PtAl2 [I4/mmm], -3% biaxial strain in the (001) plane by PW91 (remark: without LO-TO splitting) => highest phonon wavenumber at q = 0 (without LO–TO splitting) 428 cm^-1
CdHgSTe [R3m], pressure: 0.5 GPa by MACE-MPA-0 (machine-learned potential) (remark: without LO-TO splitting) => highest phonon wavenumber at q = 0 (without LO–TO splitting) 225 cm^-1
La2HfN2Te2 [P-6m2] by MACE-MPA-0 (machine-learned potential) (remark: without LO-TO splitting) => highest phonon wavenumber at q = 0 (without LO–TO splitting) 479 cm^-1
wurtzite indium arsenide, (11-20) biaxial strain, ε = -0.5% by PET-OMat-S (machine-learned potential) (remark: without LO-TO splitting) => highest phonon wavenumber at q = 0 (without LO–TO splitting) 201 cm^-1 [observed: InAs (P63mc): highest zone-centre phonon = 217.2 cm⁻¹ (nanostructure, 78 K, Raman scattering)]
Fe2CoMn [P4/mmm] by PET-OMat-S (machine-learned potential) (remark: without LO-TO splitting) => highest phonon wavenumber at q = 0 (without LO–TO splitting) 267 cm^-1
MgGe2ZrO5 [P3m1], +1.5% (0001) biaxial strain, out-of-plane dimension fixed by rVV10 (remark: without LO-TO splitting) => highest phonon wavenumber at q = 0 (without LO–TO splitting) 629 cm^-1
Al2AsBi [P3m1] by DFT (PBEsol) (remark: without LO-TO splitting) => highest phonon wavenumber at q = 0 (without LO–TO splitting) 349 cm^-1
LiSbTe2 [P-3m1], -3% [0001] uniaxial strain by vdW-DF-cx (remark: without LO-TO splitting) => highest phonon wavenumber at q = 0 (without LO–TO splitting) 289 cm^-1
Cs2GeBrI5 [I4mm] by DFT (LDA) (remark: without LO-TO splitting) => highest phonon wavenumber at q = 0 (without LO–TO splitting) 185 cm^-1
VW2CN2 [P3m1] by PET-MAD-S 1.6 (machine-learned potential) (remark: without LO-TO splitting) => highest phonon wavenumber at q = 0 (without LO–TO splitting) 656 cm^-1
GaAl2N3 [P3m1] by DFT (PBE) (remark: without LO-TO splitting) => highest phonon wavenumber at q = 0 (without LO–TO splitting) 762 cm^-1
KLiAu2S2 [Amm2], (001) biaxial strain, ε = +0.8% by PET-MAD-S 1.6+D3(BJ) (machine-learned potential) (remark: without LO-TO splitting) => highest phonon wavenumber at q = 0 (without LO–TO splitting) 338 cm^-1
InGaTe2, sheet by DFT (LDA) (remark: without LO-TO splitting) => highest phonon wavenumber at q = 0 (without LO–TO splitting) 252 cm^-1
TaSiC2 [R3m] by PET-OMAD-S (machine-learned potential) (remark: without LO-TO splitting) => highest phonon wavenumber at q = 0 (without LO–TO splitting) 751 cm^-1
α-Ti [P63/mmc] by DFT (PBE) (remark: without LO-TO splitting) => highest phonon wavenumber at q = 0 (without LO–TO splitting) 181 cm^-1
Pb2HgS2Te [P3m1] by DFT (PBE) (remark: without LO-TO splitting) => highest phonon wavenumber at q = 0 (without LO–TO splitting) 210 cm^-1
ordered CdTe0.5Se0.5 [P-4m2], -4.5% (001) biaxial strain, out-of-plane dimension fixed by CHGNet 0.3.0 (machine-learned potential) (remark: without LO-TO splitting) => highest phonon wavenumber at q = 0 (without LO–TO splitting) 147 cm^-1
SiC [P63/mmc] by DFT (LDA) (remark: without LO-TO splitting) => highest phonon wavenumber at q = 0 (without LO–TO splitting) 1024 cm^-1 [observed: SiC (3-layer polytype, F-43m): highest zone-centre phonon = 795 cm⁻¹ (Raman)]
BaMg2P2 [P-3m1], +2.25% biaxial strain in the (0001) plane, other dimensions held by DFT (PBEsol) (remark: without LO-TO splitting) => highest phonon wavenumber at q = 0 (without LO–TO splitting) 297 cm^-1
Mg2H2O3, 2D sheet by DFT (LDA) (remark: doubtful; without LO-TO splitting) => highest phonon wavenumber at q = 0 (without LO–TO splitting) 3852 cm^-1
fluorite-type barium bromide by DFT (PBEsol) (remark: without LO-TO splitting) => highest phonon wavenumber at q = 0 (without LO–TO splitting) 105 cm^-1
In2GaAlS6 [P-6m2] by DFT (PBE) (remark: without LO-TO splitting) => highest phonon wavenumber at q = 0 (without LO–TO splitting) 415 cm^-1
CuGaBr4 [P2/m] by PET-OMAD-S+D3(BJ) (machine-learned potential) (remark: without LO-TO splitting) => highest phonon wavenumber at q = 0 (without LO–TO splitting) 227 cm^-1
Co3Pd5Ni2 [P3m1] by SevenNet-l3i5 (machine-learned potential) (remark: without LO-TO splitting) => highest phonon wavenumber at q = 0 (without LO–TO splitting) 334 cm^-1